First-principles data

PBE+U predicts that V5NiO9F3 (No. 8) has an average volume per atom of 11.0 Å³/atom.
DFT-PBEsol predicts that Ni3ISn2N (R3m) (-1.5% uniaxial strain along [1-100]) has an average volume per atom of 16.9 Å³/atom.
Tersoff (force field) predicts that Ge3Si5 (Cmm2) (at 2 GPa) has an average volume per atom of 20.5 Å³/atom.
DFT-PBEsol predicts that Ba3SrSn4O12 (Pmm2) has an average volume per atom of 14.0 Å³/atom.
DFT-PBE predicts that CoNiGeSi (No. 25) (remark: doubtful: it relaxed to a cell whose proportions differ from the given one's by over 8%) has an average volume per atom of 12.4 Å³/atom.
Experiment gives unstrained Cr2O3 (R-3c) a volume of 9.62 Å³/atom (diffraction). rigid-ion Morse (force field) gives α-chromium(III) oxide (+0.5% biaxial strain in the (0001) plane) an average volume per atom of 9.9 Å³/atom.
DFT-PBEsol predicts that ScInN2 (No. 123) (+1% uniaxial strain along [001]) has an average volume per atom of 11.9 Å³/atom.
PET-OMat-S (machine-learned potential) gives Zn4S2SeTe (P3m1) (+3% uniaxial strain along [0001]) an average volume per atom of 23.7 Å³/atom.
PET-OMAD-S (machine-learned potential) predicts that diniobium carbide (No. 62) (+2.25% biaxial strain in the (001) plane) has an average volume per atom of 14.2 Å³/atom.
DFT-PBEsol predicts that In2GaAlN4 (No. 156) (-1.2% uniaxial strain along [0001]) has an average volume per atom of 13.1 Å³/atom.
DFT-PBEsol predicts that Mg3CoSi2O8 (No. 26) has an average volume per atom of 10.3 Å³/atom.
PET-OMAD-S+D3(BJ) (machine-learned potential) gives K2SrH2Cl2 (No. 123) (at 4 GPa) an average volume per atom of 22.7 Å³/atom.
DFT-PBEsol gives Ga2AlSb3 (No. 44) an average volume per atom of 29.2 Å³/atom.
DFT-PBEsol gives Mn2NiZn (No. 123) an average volume per atom of 12.3 Å³/atom.
PET-OMat-S (machine-learned potential) gives CoPt3Si8 (No. 166) an average volume per atom of 15.4 Å³/atom.
CHGNet 0.3.0 (machine-learned potential) predicts that La2FeAlO6 (No. 123) has an average volume per atom of 11.7 Å³/atom.
DFT-PBE gives Ge4SSe3 (No. 123) an average volume per atom of 22.2 Å³/atom.
PW91 predicts that Ba2ZrTiO6 (No. 123) (at 6 GPa) has an average volume per atom of 13.7 Å³/atom.
vdW-DF-cx predicts that Sn3CSi (No. 160) has an average volume per atom of 23.6 Å³/atom.
DFT-PBEsol gives LiYAgP2 (No. 47) (+2% uniaxial strain along [010]) an average volume per atom of 16.9 Å³/atom.
When GeHfO4 (I41/a) is measured, the volume is 10.34 Å³/atom (diffraction). DFT-r2SCAN predicts that GeHfO4 (No. 14) has an average volume per atom of 10.9 Å³/atom.
PET-OMat-S (machine-learned potential) predicts that Cr5Te8 (No. 164) (+2% biaxial strain in the (0001) plane) has an average volume per atom of 25.7 Å³/atom.
PET-OMAD-S (machine-learned potential) predicts that Sr3Ca3Au2ZnHg (Amm2) (+1.2% biaxial strain in the (001) plane) has an average volume per atom of 30.2 Å³/atom.
r2SCAN+D3(BJ)-ATM predicts that K3Ta2NbO9 (No. 123) has an average volume per atom of 12.7 Å³/atom.